CsRbSbF5 (space group No. 38), (100) biaxial strain, ε_∥ = +1.6%, ε_⊥ = 0 by GGA-PBEsol → lowest optical phonon at the zone centre (negative if imaginary) 15.49 cm⁻¹, mean electronic relative permittivity 2.418, long-wavelength refractive index (mean over directions) 1.555
La3Zn2Ga (space group P4/mmm) by GGA-PBEsol → density of states within about 0.2 eV of the Fermi level 1.038 states/eV per atom, shear modulus (Hill average) 25.98 GPa, Young's modulus (Hill average) 67.08 GPa, elastic constant C11 73.21 GPa, elastic constant C12 42.57 GPa, elastic constant C13 43.74 GPa
Ge3Bi2Se2Te4 (space group R3m) by r²SCAN+rVV10 → lowest optical phonon at the zone centre (negative if imaginary) 26.97 cm⁻¹
BSi2P (space group No. 122) by DFT-LDA → computed band gap 0.3 eV
Mg2ZnCdSn2O8 (space group Imm2) by SevenNet-l3i5 (machine-learned potential) → bulk modulus 129 GPa
Al2S2Te (space group I41md) by DFT-LDA → computed smallest direct gap 2.535 eV
NbWO5 (space group No. 38) by PET-MAD-S 1.6 (machine-learned potential) → shear modulus (Hill average) 66.86 GPa, Young's modulus (Hill average) 179.8 GPa, Poisson's ratio (Hill average) 0.345, longitudinal speed of sound in a polycrystal 6.698 km/s, transverse speed of sound in a polycrystal 3.261 km/s, elastic Debye temperature 458.6 K
Cu2AuSbSe4 (space group No. 121) by r2SCAN meta-GGA → energy of formation -0.1 eV/atom
Zr3PtSe8 (space group No. 164), 3 GPa by HSE06+D3(BJ) → volume 21 Å³/atom
BaO (space group No. 194) by GGA-PBEsol → volume 24 Å³/atom
In5NP3As (space group No. 44) by PET-OMAD-S (machine-learned potential) → shear modulus (Hill average) 31.16 GPa, Young's modulus (Hill average) 81.69 GPa, Poisson's ratio (Hill average) 0.311, Vickers hardness (empirical estimate) 4.706 GPa, longitudinal speed of sound in a polycrystal 4.617 km/s, transverse speed of sound in a polycrystal 2.420 km/s
HfCuNi3Zn (space group No. 160) by PET-OMat-S (machine-learned potential) → shear modulus (Hill average) 70.18 GPa, Young's modulus (Hill average) 183.3 GPa, elastic constant C11 256.5 GPa, elastic constant C12 105.0 GPa, elastic constant C13 102.4 GPa, elastic constant C33 282.5 GPa
TaNbMo (space group Imma) by HSE06 hybrid DFT (remark: doubtful: it includes the strain energy of another functional's geometry) → energy of formation 0.0 eV/atom
Ca3Ag2Ga (space group No. 123) by r²SCAN+SOC → density of states within about 0.2 eV of the Fermi level 0.567 states/eV per atom
Ga2AlP2As (space group I-4m2) by GGA-PBEsol → bulk modulus 81 GPa
In3NP2 (space group No. 44) by HSEsol → computed band gap 0.2 eV
LaPdZnGe2 (space group No. 119), +1% (110) biaxial strain by r2SCAN meta-GGA (remark: without LO-TO splitting) → top optical phonon 221 cm-1
Ag4CaAs2 (space group No. 166) by r²SCAN+D3(BJ) → density of states within about 0.2 eV of the Fermi level 0.094 states/eV per atom
ZnSiN2 (space group No. 160) by vdW-DF-cx → computed smallest direct gap 0.707 eV
WMo3SSe7 (space group P3m1), at 4.5 GPa by GW (G₀W₀@r²SCAN) → computed band gap 0.8 eV
MgZnTe2 (space group No. 122), +0.5% (110) biaxial strain by r2SCAN meta-GGA (remark: without LO-TO splitting) → top optical phonon 258 cm-1
Ag2HgSnSe4 (space group I-42m) by r²SCAN+D3(BJ) → volume 28 Å³/atom; vs experimental value: Ag2HgSnSe4 (Pmn21): volume = 27.13 Å³/atom (diffraction)
MgZnPb2As4 (space group I-4), +2.4% uniaxial strain along [100] by r2SCAN meta-GGA → volume 28 Å³/atom
Cs2AgAs (space group No. 63), +3% (001) biaxial strain by GGA-PBEsol (remark: doubtful) → mean electronic relative permittivity 7.342, long-wavelength refractive index (mean over directions) 2.710